DFT results

PbGe3Se4 (Cm) (+1% biaxial strain in the (010) plane) was studied in PBEsol, where its lattice parameter along the a axis equals 11.62 Å, its length of lattice vector b equals 8.020 Å, its length of lattice vector c equals 4.116 Å, its theoretical density equals 6.416 g/cm³, its mean nearest-neighbour distance equals 2.693 Å and its smallest first-neighbour distance of selenium equals 2.632 Å.

Within PBE, monoclinic GeSiO4 (C2) (under biaxial strain of +2% in the (010) plane) is found to have a longest O bond length in the first coordination shell of 1.772 Å and a strain along the (010) plane normal of -0.288 %.

Within PBEsol, monoclinic Al3GaP3As (Cm) (under biaxial strain of +1% in the (001) plane) is found to have a reciprocal of the direction-averaged inverse hole effective mass of 0.265 mₑ, a total energy per atom referenced to zero strain of 1.829 meV atom⁻¹ and an average in-plane stress (tensile positive) of 1.426 GPa.

Within PBEsol, monoclinic NbAs2 (C2/m) (relaxed from C2) is found to have a cell volume per atom of 17.7 Å³/atom. Experiment gives it a volume of 18.01 Å³/atom (295 K, diffraction).

cubic VTa3C4 (Pm-3m) was studied in SevenNet-0 (machine-learned potential), where its cell volume per atom equals 10.8 Å³/atom.

Within MACE-MPA-0 (machine-learned potential), sinoite (Si2N2O) (under biaxial strain of +1% in the (100) plane) is found to have a total energy per atom referenced to zero strain of 2.128 meV atom⁻¹ and an average in-plane stress (tensile positive) of 2.792 GPa.

Within GFN1-xTB (tight binding), monoclinic Ni3CoSi4 (Pm) (P = 8 GPa) is found to have a cell volume per atom of 12.5 Å³/atom.

CoCuAl6 (P-6m2) was studied in RPBE, where its cell volume per atom equals 15.2 Å³/atom.

Within PBEsol, monoclinic GaMnSe2Br (P2/m) (remark: not the ground state) is found to have a theoretical density of 5.100 g/cm³, a mean nearest-neighbour distance of 2.541 Å, a lattice parameter along the a axis of 4.113 Å, a length of lattice vector b of 3.638 Å, a length of lattice vector c of 8.003 Å and a ∠(a, c) of the conventional cell of 99.73 degrees.

orthorhombic NiPbK2As2 (Cmce) was studied in PBE, where its largest on-site spin moment equals 0.000 μ_B.

Sn5Si3C4 (Pm) was studied in PBE, where its E_f equals 0.60 eV atom⁻¹.

SnSi5C6 (P3m1) was studied in PW91, where its electron band mass equals 0.45 mₑ.

Within PBE+D3(BJ), SnSSe (P63mc) (+1.5% biaxial strain in the (0001) plane, other dimensions held) is found to have a lowest optical phonon frequency at Γ (imaginary shown as negative) of 22.91 1/cm.

Hf3VO8 (C2/m) was studied in PBEsol, where its largest on-site spin moment equals 0.804 μ_B.

tetragonal PbF4 (I4/mmm) (P = 4 GPa) was studied in PBE+D3(BJ) (remark: without LO-TO splitting), where its highest Γ-point phonon frequency equals 592 1/cm.

Si (Pm-3m) was studied in PET-OMat-S (machine-learned potential), where its cell volume per atom equals 16.1 Å³/atom. When Si (Fd-3m) is measured, the volume is 20.02 Å³/atom (300 K, diffraction).

MgAlCH (P4/mmm) was studied in PBEsol, where its cell volume per atom equals 9.9 Å³/atom.

Within PBE, trigonal Pb2GeS3 (P3m1) (remark: doubtful: it includes the strain energy of another functional's geometry) is found to have an E_f of -0.40 eV atom⁻¹.

Within PBEsol, HfZrNb2N4 (P2/m) (-1.6% biaxial strain in the (001) plane) is found to have a longest Hf bond length in the first coordination shell of 2.198 Å and a strain along the (001) plane normal of 1.626 %.

orthorhombic MoW3Se8 (Imm2) was studied in GFN1-xTB (tight binding) (remark: doubtful), where its electron band mass equals 0.72 mₑ.

monoclinic GeSi3C3Sn (Pm) was studied in rSCAN, where its DOS near EF (about ±0.2 eV) equals 0.081 states/eV per atom.

wurtzite ZnS (P63mc) (+0.8% uniaxial strain along [11-20]) was studied in PET-OMAD-S (machine-learned potential), where its total energy per atom referenced to zero strain equals 0.345 meV atom⁻¹ and its σ_uniaxial (tensile > 0) equals 0.726 GPa.

trigonal Al2InAs3 (P3m1) was studied in RPBE, where its single-crystal elastic constant C33 equals 116.0 GPa and its single-crystal elastic constant C44 equals 29.70 GPa.

trigonal ZrSiC2 (P3m1) was studied in SCAN, where its E_f equals -0.11 eV atom⁻¹.

Within PBE, monoclinic ZnMg7O8 (P2/m) (under biaxial strain of -1.5% in the (010) plane) is found to have a lattice parameter along the a axis of 5.136 Å, a length of lattice vector b of 3.035 Å, a length of lattice vector c of 9.837 Å, a theoretical density of 3.998 g/cm³, a mean nearest-neighbour distance of 2.092 Å and a smallest first-neighbour distance of oxygen of 2.082 Å.

Within PBEsol, orthorhombic MgSiSb2 (Pna2_1) is found to have a theoretical density of 4.084 g/cm³, a mean nearest-neighbour distance of 2.629 Å, a lattice parameter along the a axis of 7.470 Å, a length of lattice vector b of 8.958 Å, a length of lattice vector c of 7.192 Å and an average Sb-site bond length (4 nearest neighbors) of 2.700 Å.

β-NaS (P = 6 GPa) was studied in PBE, where its cell volume per atom equals 19.2 Å³/atom. When NaS (R-3m) at ambient pressure is measured, the volume is 26.23 Å³/atom (diffraction).

trigonal AlInN2 (P3m1) was studied in r2SCAN, where its E_f equals -0.74 eV atom⁻¹.

tetragonal ZnMgF4 (P-42_1m) was studied in PBE0@PBE, where its calculated min. direct gap equals 8.352 eV.

tetragonal NiPt2Ti3Ge3 (I-4m2) was studied in r2SCAN, where its calculated band gap Eg equals 0.76 eV.

Within r2SCAN+rVV10, trigonal MoW2O6 (P3m1) is found to have a reciprocal of the direction-averaged inverse hole effective mass of 0.487 mₑ.

Within PBE, FeNiB (Fmmm) is found to have a magnetization M of 0.64 μB/atom.